Calculated properties

With PBE, we obtain for HfSe₆TiZr in #156 (remark: doubtful) a density of states within about 0.2 eV of the Fermi level of 0.452 states/eV per atom.
With WC, we obtain for IrPdSi₂ in #31 a density of states within about 0.2 eV of the Fermi level of 0.182 states/eV per atom.
Calculations on C₃Si₃Sn₂Zr₂ in #156 (P = 6 GPa) with PBEsol yield a density of states within about 0.2 eV of the Fermi level of 0.503 states/eV per atom.
Calculations on NiAs-type CrSb (spin polarisation off) with LDA yield a density of states within about 0.2 eV of the Fermi level of 1.077 states/eV per atom.
Calculations on Si₂TaTi in #47 with SCAN yield a density of states within about 0.2 eV of the Fermi level of 0.477 states/eV per atom and a mean Fermi velocity of 5.828 10⁵ m/s.
Calculations on beta-NiZn in #221 with PBE yield a density of states within about 0.2 eV of the Fermi level of 0.596 states/eV per atom and an energy relative to the P4/mmm structure of 14.22 meV/atom.
Calculations on ordered Ta₀.₅Nb₀.₅Ru in #123 (biaxial ε∥ = +0.75%, (001) plane) with PBE yield a density of states within about 0.2 eV of the Fermi level of 0.868 states/eV per atom.
With MS2, we obtain for fluorite-type Ga₂Pt a density of states within about 0.2 eV of the Fermi level of 0.369 states/eV per atom and a mean Fermi velocity of 10.89 10⁵ m/s.
Calculations on ReCl6 in R-3 with r²SCAN+rVV10 yield a density of states within about 0.2 eV of the Fermi level of 0.507 states/eV per atom, a spin polarisation near the Fermi level of 99.90 % and a largest spin moment on one atom of 0.926 μB.
Calculations on Cu₃Pd₃Si₂ in #47 with BLYP yield a density of states within about 0.2 eV of the Fermi level of 0.558 states/eV per atom.
In experiments on CrN (Fm-3m), the Young's modulus is 400 GPa (B1-NaCl). In experiments on CrN (Fm-3m), the C11 is 540 GPa (film, X-ray diffraction strain analysis of a polycrystalline coating). With PBEsol, we obtain for rock-salt CrN in #225 (remark: not the ground state) a density of states within about 0.2 eV of the Fermi level of 1.118 states/eV per atom, a mean Fermi velocity of 2.606 10⁵ m/s, a spin polarisation near the Fermi level of 51.69 %, a shear modulus (Hill average) of 101.5 GPa, a Young's modulus (Hill average) of 264.6 GPa and an elastic constant C11 of 458.8 GPa.
With BLYP, we obtain for BaO₃Ta in #221 a density of states within about 0.2 eV of the Fermi level of 0.261 states/eV per atom, a shear modulus (Hill average) of 87.34 GPa, a Young's modulus (Hill average) of 222.9 GPa, an elastic constant C11 of 311.5 GPa, an elastic constant C12 of 93.22 GPa and an elastic constant C44 of 75.21 GPa.
With WC, we obtain for B₄NbZr in #191 a density of states within about 0.2 eV of the Fermi level of 0.229 states/eV per atom.
Calculations on BN₂Sc in #51 (fixed AlBN₂ cell) with LDA yield a density of states within about 0.2 eV of the Fermi level of 0.179 states/eV per atom.
Calculations on O₆Sn₂TaTi in #25 with r²SCAN+rVV10 (remark: doubtful: a missing or small moment may come from starting with too little spin, or none) yield a density of states within about 0.2 eV of the Fermi level of 0.312 states/eV per atom.
With r2SCAN, we obtain for hexagonal WC in P-6m2 (+1.2% shear strain between [1-100] and [11-20]) a density of states within about 0.2 eV of the Fermi level of 0.131 states/eV per atom, an energy relative to the unstrained cell of 1.150 meV/atom and a shear stress of 2.950 GPa.
Calculations on C₃GeSi₃Sn in #156 with r2SCAN yield a density of states within about 0.2 eV of the Fermi level of 0.192 states/eV per atom.
With LDA, we obtain for ordered Hf₀.₅Ti₀.₅Si₀.₅Ge₀.₅ in #6 a density of states within about 0.2 eV of the Fermi level of 0.251 states/eV per atom.
With PBE, we obtain for HfN₅Nb₂Ti₂ in #160 (uniaxial strain ∥ [0001]: +2%, transverse dimensions constant) (remark: doubtful) a density of states within about 0.2 eV of the Fermi level of 0.400 states/eV per atom.
With AM05, we obtain for MnSSeZn in #160 (remark: not the ground state) a density of states within about 0.2 eV of the Fermi level of 0.160 states/eV per atom, a mean Fermi velocity of 2.772 10⁵ m/s, a spin polarisation near the Fermi level of 20.61 % and a largest spin moment on one atom of 4.350 μB.
With PBEsol, we obtain for Fe2CoPd5 in P4/mmm (-0.75% biaxial strain in the (100) plane) a density of states within about 0.2 eV of the Fermi level of 0.713 states/eV per atom, a spin polarisation near the Fermi level of -56.69 %, a largest spin moment on one atom of 3.097 μB, an energy relative to the unstrained cell of 1.769 meV/atom and a mean in-plane stress, positive in tension of -2.760 GPa.
With PBE, we obtain for CHfV in #156 (fixed TaVC cell) a density of states within about 0.2 eV of the Fermi level of 1.016 states/eV per atom and a mean Fermi velocity of 2.504 10⁵ m/s.
With SCAN, we obtain for MoSi₄Ti in #38 (biaxial ε∥ = -2.4%, (100) plane) a density of states within about 0.2 eV of the Fermi level of 0.592 states/eV per atom.
Calculations on As₂CCa₃Ti in #187 (P = 1 GPa) with optB88-vdW (remark: not the ground state) yield a density of states within about 0.2 eV of the Fermi level of 0.582 states/eV per atom, a spin polarisation near the Fermi level of 6.66 % and a largest spin moment on one atom of 0.686 μB.